At the r2SCAN level, RbAuS2O8 in P-1 shows a mean atomic volume of 14.8 Å3/atom. In experiments on it, the volume is 14.54 Å³/atom (diffraction).
At the HSE06 level, LaCoO3 in R-3c shows a mean atomic volume of 10.9 Å3/atom. Experiment gives LaCoO3 (Pm-3m) a volume of 11.15 Å³/atom (diffraction).
According to r2SCAN+SOC, BaLa2Cu in P4mm has a mean atomic volume of 34.6 Å3/atom.
At the BEEF-vdW level, Sc3In2AgSe8 in R3m shows a mean atomic volume of 26.8 Å3/atom.
According to BEEF-vdW, SrCaAuP in F-43m has a mean atomic volume of 25.6 Å3/atom.
According to SevenNet-l3i5+D3(BJ) (machine-learned potential), CdGa2GeO6 in P-3m1 has a mean atomic volume of 12.0 Å3/atom.
According to PET-MAD-S 1.6 (machine-learned potential), Cs3KGaI5 in P1 has a mean atomic volume of 52.2 Å3/atom.
According to HSE06, ZrPtAg in I4mm has a mean atomic volume of 18.0 Å3/atom.
At the HSE06 level, CdAu2Zn in P4/mmm shows a mean atomic volume of 17.5 Å3/atom.
At the PBEsol level, CsAlSe2 in Ama2 shows a mean atomic volume of 37.2 Å3/atom.
According to PBEsol, Ni2B in I4/mcm (external pressure of 6 GPa) has a mean atomic volume of 8.3 Å3/atom. Experimentally, Ni2B (I4/mcm) at ambient pressure has a volume of 8.82 Å³/atom (diffraction).
At the vdW-DF-C09 level, CoNiGeSi3 in R3m ([0001] axis strained uniaxially by -0.8%) shows a mean atomic volume of 13.5 Å3/atom.
According to r2SCAN, Ta5Ag in P2/m has a mean atomic volume of 17.8 Å3/atom.
According to HISS+SOC, Ti3Cu in Pm-3n has a mean atomic volume of 15.3 Å3/atom. Experimentally, Ti3Cu (P4/mmm) has a volume of 15.53 Å³/atom (diffraction).
According to HISS, Ti3Nb2AlRu6 in C2/m has a mean atomic volume of 14.4 Å3/atom.
According to PET-OMAD-S+D3(BJ) (machine-learned potential), Ga5Al2P3Sb4 in R3m (external pressure of 4.5 GPa) has a mean atomic volume of 22.6 Å3/atom.
At the PBEsol level, Y6NbO12 in R-3 shows a mean atomic volume of 13.3 Å3/atom.
According to rVV10, TeSe2 in C2/m ([001] axis strained uniaxially by +2%) has a mean atomic volume of 28.6 Å3/atom.
At the EAM (force field) level, Ta4NiCo in I422 shows a mean atomic volume of 15.6 Å3/atom.
According to r2SCAN, SrCa4CdSe6 in C2/m has a mean atomic volume of 26.4 Å3/atom.
According to LDA, SrNiF6 in R-3m (at 16 GPa) has a mean atomic volume of 9.9 Å3/atom. In experiments on SrNiF6 (R-3m) at ambient pressure, the volume is 12.02 Å³/atom (diffraction).
At the optB86b-vdW level, In4AlSb3P2 in Cm shows a mean atomic volume of 30.2 Å3/atom.
According to HISS, LuInSe2 in R3m (+1% biaxial strain in the (0001) plane) has a mean atomic volume of 28.2 Å3/atom.
According to TM, Sr3OSe2 in P-3m1 has a mean atomic volume of 25.5 Å3/atom.
At the r2SCAN+D4 level, MgBiO3 in R-3 shows a mean atomic volume of 13.4 Å3/atom.
According to PET-OMat-S (machine-learned potential), CdHfSb in P4/nmm has a mean atomic volume of 24.0 Å3/atom.
At the rVV10 level, BiAsSe in C2/m (at 1 GPa) shows a mean atomic volume of 28.3 Å3/atom.
At the r2SCAN+SOC level, Co2TiSi2 in I4/mmm shows a mean atomic volume of 12.6 Å3/atom.
According to LDA, ordered Cd0.5Mg0.5Se in Pmc2_1 has a mean atomic volume of 26.1 Å3/atom.
At the r2SCAN level, Zr3N in R-3c shows a mean atomic volume of 18.3 Å3/atom.
At the HSEsol level, Mg6La4AgAu in Fmm2 shows a mean atomic volume of 26.3 Å3/atom.
According to HSE06, ZnO in P6_3mc (+1% isotropic strain within the (11-20) plane) has a mean atomic volume of 12.0 Å3/atom.